First-principles data

thiospinel Sc2FeS4 by GGA-PBE -> net magnetization 0.00 μ_B/atom
ReCr4B3 (space group I4/mcm) by r2SCAN meta-GGA -> largest local moment 1.20 Bohr magnetons, μ_0M 0.00 T, magnitude of the spin polarization at the Fermi level 0.0 %, energy of the lowest non-ferromagnetic order relative to the ferromagnetic state -13 meV per magnetic atom
KFe4S5 (space group C2/m) by r2SCAN meta-GGA -> average volume per atom 24.1 Å^3/atom
PdSbO4 (space group Cmmm) by r2SCAN meta-GGA -> crystal density 6.98 g/cm3, energy relative to competing phases 34 meV per atom, cohesive energy 4.02 eV per atom, DOS(E_F) 0.19 per eV per atom
BePbF4 (space group P2_1) by HSE06+D3 -> calculated minimum direct band gap 7.02 eV, crystal density 6.18 g/cm3, energy relative to competing phases 30 meV per atom
Sn2MnLiS6 (space group C2/m) by GGA-PBE -> largest local moment 2.21 Bohr magnetons, μ_0M 0.00 T, magnitude of the spin polarization at the Fermi level 0.0 %, energy of the lowest non-ferromagnetic order relative to the ferromagnetic state -0.6 meV per magnetic atom
paramelaconite (Cu4O3) by r2SCAN meta-GGA -> crystal density 6.06 g/cm3, energy relative to competing phases 2 meV per atom, cohesive energy 4.09 eV per atom [measured: density 6.04 g/cm³ (paramelaconite, tetragonal)]
OsCuBa2O6 (space group I4/mmm) by r2SCAN meta-GGA -> crystal density 7.78 g/cm3, DOS(E_F) 0.60 per eV per atom
KNb4O6 (space group P4/mmm) by r2SCAN meta-GGA -> average volume per atom 12.9 Å^3/atom [measured: volume 12.86 Å³/atom (diffraction)]
Rh5NiMg2B2 (space group P4/mbm) by r2SCAN meta-GGA -> largest local moment 1.01 Bohr magnetons, μ_0M 0.14 T, magnitude of the spin polarization at the Fermi level 9 %, energy of the lowest non-ferromagnetic order relative to the ferromagnetic state 14 meV per magnetic atom
UPSe (space group P4/nmm) by r2SCAN meta-GGA -> largest local moment 1.97 Bohr magnetons, μ_0M 0.36 T [measured: ordered moment 1.4 μB (ZrSiS type, for U); UPSe (I4/mmm): saturation moment per atom 0.3433 μB (5 K, spontaneous moment from easy-axis magnetisation)]
TiTe2O6 (space group P2_1/c) by r2SCAN meta-GGA -> average volume per atom 13.2 Å^3/atom